| crystal | symmetry | case | experiment | functional | atomic volume [Å3/atom] |
|---|---|---|---|---|---|
| C2CrMoSe2 | #10 | - | - | GGA-PBE | 15.1 |
| B2 AlNi | - | -1.6% uniaxial strain along [001] | unstrained AlNi (Pm-3m): volume = 11.96 Å³/atom (diffraction) | PET-OMat-S (machine-learned potential) | 12.0 |
| HfSSe | #12 | - | - | PBE+D3(BJ) | 23.1 |
| GaAlS3 | Cc | -1.5% biaxial strain in the (001) plane | - | GGA-PBEsol | 20.7 |